X2-yttrium oxyorthosilicate (-2% biaxial strain in the (001) plane) was studied in r²SCANh, where its theoretical minimum direct band gap equals 6.402 eV. When unstrained Y2SiO5 (C2/c) is measured, the optical gap is 6.69 eV (8 K).
Within DFT-HSE06, CsGeH [P21/m] is found to have a theoretical minimum direct band gap of 1.439 eV.
Within DFT-PBEsol, Sc2InGa2N5 [R3m] (at 1.5 GPa) is found to have a theoretical minimum direct band gap of 1.266 eV.
Within GLLB-SC, Ga2F3 [C2/m] is found to have a theoretical minimum direct band gap of 3.897 eV.
Within HSE06@PBE, Hf2N2O [C2/m] (-1% biaxial strain in the (001) plane) is found to have a theoretical minimum direct band gap of 3.417 eV.
SO3 (sulfur(VI) oxide) [P-421c] was studied in LC-ωPBE, where its theoretical minimum direct band gap equals 13.48 eV.
Within DFT-HSE06, GeSi2 [P-3m1] is found to have a theoretical minimum direct band gap of 1.170 eV.
AgAlGeS4 [C2] was studied in DFT (LDA), where its theoretical minimum direct band gap equals 1.468 eV.
Within HLE17, C30H12O4 [P-1] (at 6 GPa) is found to have a theoretical minimum direct band gap of 1.403 eV. As measured, C30H12O4 (P-1) has an optical gap of 2.2 eV (film, UV-vis absorption onset).
Within DFT (LDA), ordered Zn0.5Hg0.5Te [P21/m] (remark: doubtful: the gap is so narrow that the bands may be crossed or inverted) is found to have a theoretical minimum direct band gap of 0.395 eV.
ordered MgSe0.125Te0.875 [Fmm2] (+1.5% biaxial strain in the (100) plane, other dimensions held) was studied in WC, where its theoretical minimum direct band gap equals 2.184 eV.
Within revPBE0, SrNbNO2 [P4mm] is found to have a theoretical minimum direct band gap of 4.372 eV and a ΔE relative to Ima2 of 8.700 meV per atom. As measured, SrNbNO2 (perovskite, I4/mcm) has a band gap of 1.8 eV (powder, UV-vis diffuse reflectance spectroscopy).